Computed values

Formula; Space group; Functional; Result; measured
PtPdS2; Pmmm; HSE06 hybrid DFT; "calculated least direct gap 1.27 eV; density 8.10 g/cm³"; -
NaCsSe; P4/nmm; HSE06 hybrid DFT; calculated least direct gap 3.23 eV; -
TlCuZn2Te4; I-42m; HSE06 hybrid DFT; calculated least direct gap 0.81 eV; -
corundum-type V2O3; R-3c; HSE06 hybrid DFT; calculated least direct gap 1.82 eV; V2O3 (C2/c): band gap 0.6 eV (at an unstated temperature)
AlLiRb2F6; Fm-3m; DFT (PBE); calculated least direct gap 7.24 eV; -
ScNa2RbF6; R3c; HSE06 hybrid DFT; calculated least direct gap 8.89 eV; -
FeKCs3Se3; P31c; HSE06 hybrid DFT; calculated least direct gap 3.01 eV; -
Li5PO; Pnma; HSE06 hybrid DFT; calculated least direct gap 2.61 eV; -
Ba2SrMoO6; R3; HSE06 hybrid DFT; calculated least direct gap 4.03 eV; -
ZnLi2SiSe4; Pc; HSEsol; "calculated least direct gap 3.75 eV; density 3.95 g/cm³; energy above competing phases -14 meV/atom"; -
PbF2; P21/m; HSE06 hybrid DFT; "calculated least direct gap 5.65 eV; density 7.34 g/cm³; energy above competing phases 39 meV/atom"; "PbF2 (CaF2 type, Fm-3m): band gap 5.0 eV (approximate); PbF2 (phase not stated): density 8.24 g/cm³ (298 K)"
BaRbI3; Pnma; HSE06 hybrid DFT; calculated least direct gap 4.58 eV; -